Computed values

## Cu2NiSn (P4/mmm), -1.5% uniaxial strain along [110]
PBEsol results
atomic volume: 13.2 Å^3/atom
experiment: unstrained Cu2NiSn (Fm-3m): volume 13.26 Å³/atom (diffraction)

## PbMgSn2S4 (Cmmm), on the lattice of PbMgSn2Se4
r²SCAN results
compression modulus: 38 GPa

## CaYZn$_2$Ga$_2$ (P$\bar{3}$m1, No. 164), +1% equibiaxial strain in (0001)
r²SCAN results
lattice strain perpendicular to the (0001) planes: -0.799 %

## bcc Cr, +1% equibiaxial strain in (001)
OFR2 results
reflectance R at λ = 589 nm: 64.25 %
index of refraction at 589 nm: 4.817
589 nm extinction coefficient: 4.478
index of refraction at 193 nm: 0.663
193 nm extinction coefficient: 2.014
experiment: unstrained Cr (Im-3m): refractive index 3.215 (at 564 nm)

## Ti2NbCo3 (Amm2)
PBEsol results
net spin moment: 0.46 μ_B/atom

## Ti$_3$Ni$_2$Si$_3$Ge (Cm, No. 8)
r²SCAN results
density of states N(E) averaged over approximately E$_F$ ± 0.2 eV: 0.443 states/eV per atom

## Hf5Ga6 (Cmmm)
PET-MAD-S 1.6 (machine-learned potential) results
remark: without LO-TO splitting
highest optical phonon frequency at Γ: 314 cm⁻¹

## Mn2Pd3 (I4/mmm), spins 120° spiral
PBEsol results
mean nearest-neighbour distance: 2.604 Å

## Rb$_2$SeCl$_6$ (Fm$\bar{3}$m, No. 225)
PET-MAD-S 1.6 (machine-learned potential) results
enthalpy of formation: -1.35 eV/atom

## Rh$_2$CoSn (I4/mmm, No. 139)
PBEsol results
atomic volume: 14.2 Å^3/atom

## Na$_4$Li$_4$HfZrO$_8$ (P$\bar{1}$, No. 2)
MACE-MPA-0 (machine-learned potential) results
compression modulus: 64 GPa

## Sr$_2$FeAsO$_6$ (I4/m, No. 87), NM calculation
PBEsol results
index of refraction at 589 nm: 1.532
index of refraction at 193 nm: 1.889